Task: estimate the MACE-MPA-0 (machine-learned potential) result for Sc3P2Se in Immm, no. 71 (in the Sc3As2Se lattice) (remark: without LO-TO splitting).
Answer: highest zone-center phonon frequency 285 cm⁻¹

Q: What does r²SCAN give for the Co-Ni-Ag-Ir compound CoNiAgIr in Pmm2, no. 25 ([010] axis strained uniaxially by -1%) (remark: without LO-TO splitting)?
A: The highest zone-center phonon frequency is 252 cm⁻¹.

Task: estimate the r²SCAN result for MgPd5As (magnesium palladium arsenide) in P4/mmm, no. 123 (remark: without LO-TO splitting).
Answer: highest zone-center phonon frequency 247 cm⁻¹

Q: What does GGA-PBEsol give for the W-Ru-Ga compound WRu2Ga in P4/mmm, no. 123 (remark: without LO-TO splitting)?
A: The highest zone-center phonon frequency is 228 cm⁻¹.

Task: estimate the GGA-PBEsol result for Ga2AlAs3 (gallium aluminum arsenide) in I-4m2, no. 119 ((001)-plane biaxial strain: +1%) (remark: without LO-TO splitting).
Answer: highest zone-center phonon frequency 367 cm⁻¹

Q: What does HSE give for the Zn-Cu compound Zn2Cu in P4/nmm, no. 129 (remark: without LO-TO splitting)?
A: The highest zone-center phonon frequency is 203 cm⁻¹.

Q: What does DFT-LDA give for dinickel germanide in P6_3/mmc, no. 194 ((0001)-plane biaxial strain: +2%) (remark: without LO-TO splitting)?
A: The highest zone-center phonon frequency is 281 cm⁻¹.

Q: What does GAM give for CdCaAsH in P6_3mc, no. 186 (remark: without LO-TO splitting)?
A: The highest zone-center phonon frequency is 1201 cm⁻¹.

Q: What does r²SCAN give for WC-type molybdenum monophosphide (shear strain of +1.2% between the [11-20] and [0001] directions) (remark: without LO-TO splitting)?
A: The highest zone-center phonon frequency is 416 cm⁻¹.
When unstrained MoP (P-6m2) is measured, the highest zone-centre phonon is 409 cm⁻¹ (single crystal, Raman at room temperature).

Task: estimate the GGA-PBEsol result for zinc-blende InP in F-43m (remark: without LO-TO splitting).
Answer: highest zone-center phonon frequency 295 cm⁻¹
Experimentally, it has a highest zone-centre phonon of 306.9 cm⁻¹ (zinc blende (B3), confocal micro-Raman).

Q: What does GGA-PBEsol give for CaY2P in R-3m (remark: without LO-TO splitting)?
A: The highest zone-center phonon frequency is 316 cm⁻¹.

Task: estimate the PET-OMAD-S (machine-learned potential) result for trimagnesium dinitride in P6_3/mmc, no. 194 (remark: without LO-TO splitting).
Answer: highest zone-center phonon frequency 664 cm⁻¹

Q: What does r²SCAN give for orthorhombic beryllium silicon nitride in Pna2_1, no. 33 ((001)-plane biaxial strain: +1.6%) (remark: without LO-TO splitting)?
A: The highest zone-center phonon frequency is 928 cm⁻¹.

Task: estimate the r²SCAN result for Hf2WSn3 in R-3m (remark: without LO-TO splitting).
Answer: highest zone-center phonon frequency 298 cm⁻¹

Task: estimate the PET-OMat-S (machine-learned potential) result for the Ta-Pt-Cu compound TaPt2Cu in Pmmm, no. 47 (remark: without LO-TO splitting).
Answer: highest zone-center phonon frequency 182 cm⁻¹

Q: What does r²SCAN give for Cu3Sn in I4/mmm (remark: without LO-TO splitting)?
A: The highest zone-center phonon frequency is 204 cm⁻¹.

Q: What does PET-MAD-S 1.6 (machine-learned potential) give for the Mg-Sc-Cu-Zn compound MgScCuZn in F-43m, no. 216 (remark: without LO-TO splitting)?
A: The highest zone-center phonon frequency is 251 cm⁻¹.

Task: estimate the r²SCAN result for LiZn2ScSe4 (lithium zinc scandium selenide) in I-42m, no. 121 (remark: without LO-TO splitting).
Answer: highest zone-center phonon frequency 349 cm⁻¹

Q: What does GGA-PBEsol give for the Ba-Cu-Al compound BaCu2Al in P6_3/mmc, no. 194 (remark: without LO-TO splitting)?
A: The highest zone-center phonon frequency is 322 cm⁻¹.

Q: What does r²SCAN give for SnAgGe in F-43m (remark: without LO-TO splitting)?
A: The highest zone-center phonon frequency is 133 cm⁻¹.

Task: estimate the GGA-PBEsol result for B5N2PAs2 in Cm, no. 8 (remark: without LO-TO splitting).
Answer: highest zone-center phonon frequency 906 cm⁻¹

Task: estimate the PET-OMat-S (machine-learned potential) result for the Y-Ti-Pt-Al compound YTiPt4Al2 in P-6m2, no. 187 (remark: without LO-TO splitting).
Answer: highest zone-center phonon frequency 319 cm⁻¹

Task: estimate the r2SCAN+D3(BJ) result for Te2Se in P6_3mc, no. 186 (+3% [1-100] uniaxial strain, lateral dimensions fixed) (remark: without LO-TO splitting).
Answer: highest zone-center phonon frequency 196 cm⁻¹

Q: What does r²SCAN give for Sb3Se2 in R-3m, no. 166 ((0001) in-plane biaxial strain of -3.6%, no out-of-plane cell relaxation) (remark: without LO-TO splitting)?
A: The highest zone-center phonon frequency is 197 cm⁻¹.